DFT results

cubic FePt (space group Pm-3m, #221) (at 7.5 GPa) was studied in SCAN, where its N(E) within ~0.2 eV of E_F equals 0.973 states/eV per atom, its spin polarization near the Fermi level equals -75.30 % and its largest single-site spin moment (m_max) equals 3.202 Bohr magnetons. Measurements on FePt (P4/mmm) find an ordered moment of 2.8 μB (for Fe, by neutron diffraction, on a bulk sample).
Within DFT-PBE, Y2InN3 (space group I4/mmm) is found to have a directional harmonic mean hole mass ⟨1/m_h*⟩⁻¹ of 0.369 m_e.
Within DFT-PBEsol, hexagonal ZnCr4SiC2 (space group P-6m2, #187) (-0.8% biaxial strain in the (0001) plane) is found to have an atomic volume of 10.4 Å³ per atom.
tetragonal Zr2GeSiO8 (space group I-4, #82) (-2% uniaxial strain along [100]) was studied in DFT (LDA), where its lattice constant c equals 10.46 Å, its crystal density equals 5.790 g/cm³, its average nearest-neighbor distance equals 1.774 Å, its shortest Zr–X distance (X in the first shell) equals 2.087 Å, its first-shell Zr bond distance (max.) equals 2.300 Å and its strain averaged over the two transverse directions equals 0.682 %.
monoclinic GaB3N3As (space group Cm, #8) (at 3 GPa) was studied in rev-vdW-DF2, where its atomic volume equals 11.4 Å³ per atom.
Within DFT-PBEsol, ilmenite-type MnSnO3 (space group R-3) is found to have a largest single-site spin moment (m_max) of 4.397 Bohr magnetons.
Within DFT (LDA), GaN (at 6 GPa) is found to have an atomic volume of 10.9 Å³ per atom. Measurements on GaN (P63mc) at ambient pressure find a volume of 11.52 Å³/atom (diffraction).
Within rev-vdW-DF2, sudovikovite (PtSe2) is found to have an atomic volume of 20.6 Å³ per atom. As measured, it has a volume of 20.18 Å³/atom (diffraction).
Within DFT-PBEsol, L21 Pd2MnSb (+0.8% uniaxial strain along [001]) is found to have a N(E) within ~0.2 eV of E_F of 0.430 states/eV per atom, a mean Fermi velocity ⟨v_F⟩ of 5.371 10⁵ m/s, a spin polarization near the Fermi level of -15.27 %, a largest single-site spin moment (m_max) of 3.928 Bohr magnetons, an E_strain of -0.114 meV per atom and a σ (uniaxial, tension positive) of -0.189 GPa. Measurements on unstrained Pd2MnSb (Fm-3m) find an ordered moment of 4.4 μB (for Mn, magnetic and neutron diffraction study).
Within DFT-PBEsol, Cs4ZnCl6 (space group Im-3m) (+3% uniaxial strain along [001]) is found to have an atomic volume of 40.6 Å³ per atom.
A free-standing 2D crystal of HfO2 (+1.2% biaxial strain in its plane) was studied in HSEsol, where its calculated direct gap E_g,dir equals 6.653 eV.
rhombohedral NbTaAg2O6 (space group R3, #146) was studied in hybrid DFT (HSE06), where its calculated direct gap E_g,dir equals 3.285 eV.